Calculated properties

We ran r²SCAN on cadmium telluride (CdTe) (space group P6422, no. 181) and found that its orientationally averaged static dielectric constant ε(0) is 17.6, its average polar optical phonon (POP) energy is 14 meV and its ⟨ħω_ph⟩ is 12 meV. In experiments on CdTe (F-43m), the static permittivity is 10.4 (single crystal, 293 K, polished on pitch, infrared reflectivity).
We ran r²SCAN on ilmenite-type ZnSnO3 (space group R-3, no. 148) and found that its orientationally averaged static dielectric constant ε(0) is 13.1, its average polar optical phonon (POP) energy is 65 meV and its ⟨ħω_ph⟩ is 43 meV.
We ran r²SCAN on ZnAs2 (space group P21/c) and found that its orientationally averaged static dielectric constant ε(0) is 12.8, its average polar optical phonon (POP) energy is 22 meV and its ⟨ħω_ph⟩ is 21 meV. As measured, it has a static permittivity of 15.
We ran r²SCAN on orthorhombic BeSiN2 (space group Pna21) and found that its orientationally averaged static dielectric constant ε(0) is 8.5, its average polar optical phonon (POP) energy is 127 meV and its ⟨ħω_ph⟩ is 78 meV.
We ran r²SCAN on Mg6SeS5 (space group C2/m, no. 12) and found that its orientationally averaged static dielectric constant ε(0) is 15.5, its average polar optical phonon (POP) energy is 48 meV and its ⟨ħω_ph⟩ is 27 meV.
We ran r²SCAN on silver copper gallium selenide (AgCuGa2Se4) (space group I-4, no. 82) and found that its orientationally averaged static dielectric constant ε(0) is 11.5, its average polar optical phonon (POP) energy is 28 meV and its ⟨ħω_ph⟩ is 18 meV.
When chalcopyrite MgGeAs2 is calculated with r²SCAN, the orientationally averaged static dielectric constant ε(0) is 12.1, the average polar optical phonon (POP) energy is 37 meV and the ⟨ħω_ph⟩ is 24 meV.
We ran r²SCAN on Al2CO (space group R-3m) and found that its orientationally averaged static dielectric constant ε(0) is 14.4, its average polar optical phonon (POP) energy is 93 meV and its ⟨ħω_ph⟩ is 59 meV.
When Mg2TeS (space group I-42d) is calculated with r²SCAN, the orientationally averaged static dielectric constant ε(0) is 7.1, the average polar optical phonon (POP) energy is 44 meV and the ⟨ħω_ph⟩ is 25 meV.
When beta-FeSi2 is calculated with r²SCAN, the orientationally averaged static dielectric constant ε(0) is 39.1, the average polar optical phonon (POP) energy is 57 meV and the ⟨ħω_ph⟩ is 42 meV. When it is measured, the static permittivity is 31 (β, direct measurement).
When CaGe2O5 (space group Pbam) is calculated with r²SCAN, the orientationally averaged static dielectric constant ε(0) is 10.0, the average polar optical phonon (POP) energy is 81 meV and the ⟨ħω_ph⟩ is 51 meV. Measurements on CaGe2O5 (phase not stated) find a static permittivity of 10.9 (ceramic, at 10 GHz).
When chalcopyrite AgAlSe2 is calculated with r²SCAN, the orientationally averaged static dielectric constant ε(0) is 8.5, the average polar optical phonon (POP) energy is 31 meV and the ⟨ħω_ph⟩ is 21 meV.
We ran r²SCAN on lithium indium sulfide (LiInS2) (space group Pna21, no. 33) and found that its orientationally averaged static dielectric constant ε(0) is 7.5, its average polar optical phonon (POP) energy is 42 meV and its ⟨ħω_ph⟩ is 29 meV.
When SrCaZnAs2 (space group Cmc21) is calculated with r²SCAN, the orientationally averaged static dielectric constant ε(0) is 16.1, the average polar optical phonon (POP) energy is 26 meV and the ⟨ħω_ph⟩ is 18 meV.
We ran r²SCAN on ordered Mg0.5Cd0.5Te (space group Pmn21, no. 31) and found that its orientationally averaged static dielectric constant ε(0) is 8.6, its average polar optical phonon (POP) energy is 25 meV and its ⟨ħω_ph⟩ is 16 meV.
We ran r²SCAN on LaSnSbO6 (space group P312, no. 149) and found that its orientationally averaged static dielectric constant ε(0) is 13.4, its average polar optical phonon (POP) energy is 57 meV and its ⟨ħω_ph⟩ is 45 meV.